Simulation summary

Within HISS, D03 Fe3Ga (at p = 4 GPa) (remark: doubtful: the result may have an error that comes from the set-up or the analysis; without LO-TO splitting) is found to have a highest optical phonon frequency at Γ of 216 cm^-1. MnSnO3 (R-3) (on the lattice of MgSnO3) was studied in r²SCAN (remark: without LO-TO splitting), where its highest optical phonon frequency at Γ equals 660 cm^-1. Within r²SCAN, Cd2Hg4STe5 (P3m1) (uniaxial strain ∥ [1-100]: +0.5%) (remark: without LO-TO splitting) is found to have a highest optical phonon frequency at Γ of 262 cm^-1. Mo3S3Se2Te (P3m1) (+1.6% axial strain along [1-100] at fixed cross-section) was studied in r²SCAN+D3(BJ) (remark: without LO-TO splitting), where its highest optical phonon frequency at Γ equals 449 cm^-1. Within GGA-PBEsol, BSi2P (I-42d) (at p = 6 GPa) (remark: without LO-TO splitting) is found to have a highest optical phonon frequency at Γ of 807 cm^-1. Within GGA-PBEsol, Hf2GeN (P63/mmc) ((0001)-plane biaxial strain: +1.2%) (remark: without LO-TO splitting) is found to have a highest optical phonon frequency at Γ of 532 cm^-1. TiPdGe (P-62m) (uniaxial strain ∥ [11-20]: +0.5%) was studied in GGA-PBEsol (remark: without LO-TO splitting), where its highest optical phonon frequency at Γ equals 266 cm^-1. Within GGA-PBEsol, TiCu2Ir (Fm-3m) (remark: without LO-TO splitting) is found to have a highest optical phonon frequency at Γ of 231 cm^-1. Within AM05, InPb (P4/mmm) (on the lattice of InSn) (remark: without LO-TO splitting) is found to have a highest optical phonon frequency at Γ of 97 cm^-1. Within HSE, Ga4N3Sb (Pm) (remark: without LO-TO splitting) is found to have a highest optical phonon frequency at Γ of 749 cm^-1. CoNiGeSi3 (R3m) (+1.6% axial strain along [0001] at fixed cross-section) was studied in r²SCAN (remark: without LO-TO splitting), where its highest optical phonon frequency at Γ equals 365 cm^-1. Within r²SCAN, K2AuH5 (I4mm) (remark: without LO-TO splitting) is found to have a highest optical phonon frequency at Γ of 2077 cm^-1. Within PET-OMat-S (machine-learned potential), HgPbS2 (Cm) (remark: without LO-TO splitting) is found to have a highest optical phonon frequency at Γ of 256 cm^-1. Within r²SCAN, RbHS (P21/m) (-1.5% biaxial strain in the (010) plane) (remark: without LO-TO splitting) is found to have a highest optical phonon frequency at Γ of 2659 cm^-1. titanium (P6/mmm) (uniaxial strain ∥ [1-100]: -2.4%) was studied in spline MEAM (force field) (remark: without LO-TO splitting), where its highest optical phonon frequency at Γ equals 219 cm^-1. Within r²SCAN, V7Cr (I4/mmm) (remark: without LO-TO splitting) is found to have a highest optical phonon frequency at Γ of 285 cm^-1. Ba4S3O (C2/m) (constrained to the Ra4S3O lattice) was studied in GGA-PBEsol (remark: without LO-TO splitting), where its highest optical phonon frequency at Γ equals 252 cm^-1. LaOsSi3 (I4mm) was studied in PET-OMat-S (machine-learned potential) (remark: without LO-TO splitting), where its highest optical phonon frequency at Γ equals 385 cm^-1. Within r²SCAN, gamma-TaNO ((001)-plane biaxial strain: -0.8%) (remark: without LO-TO splitting) is found to have a highest optical phonon frequency at Γ of 984 cm^-1. Measurements on unstrained TaNO (P21/c) find a highest zone-centre phonon of 835 cm⁻¹ (powder, Raman at ambient conditions). alpha-tungsten hexachloride was studied in rev-vdW-DF2 (remark: without LO-TO splitting), where its highest optical phonon frequency at Γ equals 397 cm^-1. Experiment gives WCl6 (R-3) a highest zone-centre phonon of 409 cm⁻¹ (powder, 295 K, FT-Raman). Within r²SCAN, ordered In0.2Al0.8P0.8As0.2 (R3m) (uniaxial strain ∥ [1-100]: -1%) (remark: without LO-TO splitting) is found to have a highest optical phonon frequency at Γ of 473 cm^-1. Within GGA-PBEsol, NaScOsH6 (F-43m) (constrained to the NaLaOsH6 lattice) (remark: without LO-TO splitting) is found to have a highest optical phonon frequency at Γ of 1907 cm^-1. Within MACE-MPA-0 (machine-learned potential), Mg2NbPd3 (P4/mmm) (remark: without LO-TO splitting) is found to have a highest optical phonon frequency at Γ of 272 cm^-1. Within r²SCAN, ordered Sr2BO3Br0.5Cl0.5 (P3m1) (constrained to the Ba4B2O6BrCl lattice) (remark: without LO-TO splitting) is found to have a highest optical phonon frequency at Γ of 1184 cm^-1.